Simulation summary

At the r2SCAN level, Hf<sub>2</sub>CuN in Cmcm, #63 shows a magnitude of e²qQ/h at the N site of 0.487 MHz and a highest N NQR frequency of 0.440 MHz. At the r2SCAN level, Y<sub>3</sub>Mg<sub>4</sub>Ag in P4/mmm, #123 shows an interband imaginary permittivity ε″ at 3 eV of 9.1 and an interband imaginary permittivity ε″ at 5 eV of 4.1. At the r2SCAN level, Sr3Co(CN)3 in P63/m shows a magnitude of e²qQ/h at the Co site of 9.53 MHz, a highest Co NQR frequency of 2.04 MHz, an electric field gradient (EFG) V<sub>zz</sub> at carbon nuclei of -5.26 ×10²¹ V/m², an electric field gradient asymmetry η at the carbon nucleus of 0.23, an electric field gradient (EFG) V<sub>zz</sub> at nitrogen nuclei of 3.50 ×10²¹ V/m² and an electric field gradient asymmetry η at the nitrogen nucleus of 0.93. According to r²SCAN+rVV10 shifted to the HSE06 gap, Ba<sub>3</sub>ErSb<sub>3</sub> in C2/c, #15 has a principal refractive index at 589 nm (10° from a) of 3.61, an index of refraction along b at a wavelength of 589 nm of 3.87 and a refractive index (589 nm, 19° from c) of 3.84. According to r²SCAN + spin-orbit coupling, RbLaTiS<sub>4</sub> in P2<sub>1</sub>/m, #11 has a SOC-induced valence-band spin splitting of 0.00 meV, a spin-splitting parameter α of the valence band of 0.00 eV Å, a conduction band spin-splitting energy of 0.00 meV and a coefficient α of the linear-in-k spin splitting in the conduction band of 0.00 eV Å. According to r2SCAN, Cu2InSi in P21/m has an interband imaginary permittivity ε″ at 3 eV of 14 and an interband imaginary permittivity ε″ at 5 eV of 6.2. At the HSE06 level, LiNiO2 in P21/c shows a computed minimum vertical gap between the valence and conduction bands of 2.62 eV. In the lab, LiNiO2 (R-3m) shows a band gap of 0.4 eV (powder). According to r²SCAN+rVV10 shifted to the HSE06 gap, Tl3BiS3 in P21/m has a refractive index n at 589 nm for polarisation normal to (100) of 4.05, an index of refraction along b at a wavelength of 589 nm of 4.17 and an index of refraction along c at a wavelength of 589 nm of 4.25. At the r2SCAN level, Na2HfSe2S in C2/m shows a m<sub>e</sub>* along b of 0.51 mₑ, a m<sub>e</sub>* at 7° from [101] of 0.57 mₑ and a m<sub>e</sub>* at 5° from [10−1] of 1.6 mₑ. At the r2SCAN level, Cs<sub>3</sub>Mg<sub>2</sub>HgF<sub>9</sub> in P-3m1, #164 shows a nearest-neighbour Mg–F distance of 2.04 Å, a nearest-neighbour Hg–F distance of 2.34 Å and a nearest-neighbour Cs–F distance of 3.01 Å. At the r2SCAN level, ScIr<sub>2</sub>SiB in I4mm, #107 shows a ratio of absorption cross-section to particle volume for a small sphere suspended in water at wavelengths of 400 to 700 nm of 17 μm²/μm³ and a ratio of absorption cross-section to particle volume for a small sphere suspended in water at wavelengths of 700 to 1350 nm of 6.6 μm²/μm³. According to r2SCAN, La<sub>2</sub>PtSn<sub>4</sub> in Amm2, #38 (remark: metallic, and in good metals electrons carry most of the heat) has a ratio of bulk modulus to shear modulus of 2.02, a longitudinal elastic wave velocity (v<sub>l</sub>) of 3.70 km s⁻¹, a transverse sound velocity of 2.02 km s⁻¹, an average sound speed v<sub>avg</sub> of 2.25 km s⁻¹, a Debye temperature (Θ<sub>D</sub>) of 222 K and a minimum lattice contribution to the thermal conductivity of 0.47 W/m·K. At the r²SCAN+rVV10 shifted to the HSE06 gap level, C<sub>8</sub>H<sub>12</sub>ClNO<sub>6</sub> in P-1, #2 shows an E<sub>onset</sub> (direct absorption, α = 1/μm) of 5.06 eV, a computed absorption edge offset above E<sub>g</sub> of 0.03 eV, an E<sub>onset</sub> (direct absorption, α = 10/μm) of 5.06 eV, a direct absorption coefficient at 589 nm of 0.00 per μm and a η<sub>max</sub> of an ideal 0.5 μm thick solar cell (direct transitions only) of 0.0 %. According to r²SCAN+rVV10, Rb2MgUTe4 in P2/m has a DOS-weighted average of E − E<sub>F</sub> over occupied Te 5s states of -10.72 eV, a number of electrons in occupied 5p states per Te atom of 4.8 and a DOS-weighted average of E − E<sub>F</sub> over occupied Te 5p states of -2.32 eV. According to r²SCAN+rVV10, K2Ag2PuTe4 in C2/m has a volume of 31.4 Å³/atom. According to r²SCAN+U, KCu4(AsO4)3 in C2/c has a ⟨V<sub>Bader</sub>⟩(K) of 16.7 Å3, a ⟨V<sub>Bader</sub>⟩(Cu) of 10.6 Å3, a ⟨V<sub>Bader</sub>⟩(As) of 7.6 Å3 and a ⟨V<sub>Bader</sub>⟩(O) of 13.8 Å3. According to r²SCAN+U, LiCo<sub>2</sub>F<sub>6</sub> in P4<sub>2</sub>nm, #102 has a m<sub>e</sub>* of 36.00 mₑ. According to r2SCAN, Ba<sub>6</sub>IrIn<sub>2</sub> in P2<sub>1</sub>/c, #14 has a logarithmic volume derivative of the magnetic moment of 0.58 and a K of 14.8 GPa. According to r²SCAN+rVV10, ordered Ba<sub>0.5</sub>Ca<sub>0.5</sub>Te in R3m, #160 has an n-type DOS effective mass of 1.3 mₑ, an effective density of states at the conduction band edge at room temperature of 3.8e+19 cm⁻³, an energy difference between the first and second conduction bands of 1.65 eV, a hole effective mass m<sub>p</sub>* of 0.42 mₑ, a hole DOS effective mass of 0.58 mₑ and a valence band effective density of states N<sub>v</sub> at room temperature of 1.1e+19 cm⁻³. According to r2SCAN, FeCo<sub>8</sub> in I4/mmm, #139 (remark: metallic, and in good metals electrons carry most of the heat) has a ratio of bulk modulus to shear modulus of 2.53, a longitudinal elastic wave velocity (v<sub>l</sub>) of 5.94 km s⁻¹, a transverse sound velocity of 3.02 km s⁻¹, an average sound speed v<sub>avg</sub> of 3.39 km s⁻¹, a Debye temperature (Θ<sub>D</sub>) of 454 K and a minimum lattice contribution to the thermal conductivity of 1.4 W/m·K. At the r²SCAN+rVV10 level, C<sub>8</sub>H<sub>10</sub>CuN<sub>4</sub>O<sub>6</sub> in P-1, #2 shows a ΔE<sub>f</sub> of -0.52 eV atom⁻¹. At the r2SCAN level, RhPtCu2 in C2/m shows an electric field gradient (EFG) V<sub>zz</sub> at rhodium nuclei of -5.09 ×10²¹ V/m², an electric field gradient asymmetry η at the rhodium nucleus of 0.93, an electric field gradient (EFG) V<sub>zz</sub> at copper nuclei of -1.35 ×10²¹ V/m², an electric field gradient asymmetry η at the copper nucleus of 0.25, a magnitude of e²qQ/h at the Cu site of 7.17 MHz and a highest Cu NQR frequency of 3.62 MHz. According to r²SCAN + spin-orbit coupling, C<sub>11</sub>H<sub>10</sub>N<sub>4</sub>O<sub>3</sub> in P-1, #2 has a SOC-induced valence-band spin splitting of 0.00 meV, a spin-splitting parameter α of the valence band of 0.00 eV Å, a conduction band spin-splitting energy of 0.00 meV and a coefficient α of the linear-in-k spin splitting in the conduction band of 0.00 eV Å. According to r2SCAN, CuAu<sub>4</sub>Zn<sub>5</sub> in P4/mmm, #123 has an interband imaginary permittivity ε″ at 3 eV of 11 and an interband imaginary permittivity ε″ at 5 eV of 3.8. At the r2SCAN level, Pt<sub>5</sub>In<sub>2</sub>S<sub>6</sub> in P2<sub>1</sub>/c, #14 shows a bulk elastic modulus of 70 GPa. According to r2SCAN, Ti<sub>4</sub>Fe<sub>2</sub>Ga<sub>5</sub> in P2/m, #10 has a bulk elastic modulus of 117 GPa. At the r2SCAN level, HfTiC in C2/m, #12 shows a volume of 15.0 Å³/atom. At the r2SCAN level, TlIn3F10 in Pmma shows an energy above the hull (EAH) of 0.0 meV/atom, an energy of cohesion of 4.00 eV atom⁻¹, a ρ of 5.92 g cm⁻³ and a spin-orbit-corrected formation energy per atom of -2.692 eV atom⁻¹. At the r²SCAN shifted to the HSE06 gap level, Tl<sub>2</sub>Pt<sub>5</sub>S<sub>6</sub> in P2<sub>1</sub>/c, #14 shows a RI at 589 nm (close to the ab-plane normal) of 4.03, an index of refraction along b at a wavelength of 589 nm of 4.35 and a principal refractive index at 589 nm (5° from a) of 4.64. According to r2SCAN, Sc<sub>6</sub>PtAl<sub>5</sub> in Cmmm, #65 has a ratio of absorption cross-section to particle volume for a small sphere suspended in water at wavelengths of 400 to 700 nm of 16 μm²/μm³ and a ratio of absorption cross-section to particle volume for a small sphere suspended in water at wavelengths of 700 to 1350 nm of 4.3 μm²/μm³. According to r²SCAN+rVV10, Rb3Ag2PbCl9 in P-3m1 has a ratio of absorption cross-section to particle volume for a small sphere suspended in water at wavelengths of 400 to 700 nm of 9.8 μm²/μm³ and a ratio of absorption cross-section to particle volume for a small sphere suspended in water at wavelengths of 700 to 1350 nm of 26 μm²/μm³. According to r²SCAN+rVV10, monoclinic Tl₃Cr₂UTe₆ (thallium chromium uranium telluride) in C2/m, monoclinic has an electric field gradient (EFG) V<sub>zz</sub> at chromium nuclei of -0.46 ×10²¹ V/m², an electric field gradient asymmetry η at the chromium nucleus of 0.16, a magnitude of e²qQ/h at the Cr site of 1.65 MHz and a highest Cr NQR frequency of 0.829 MHz.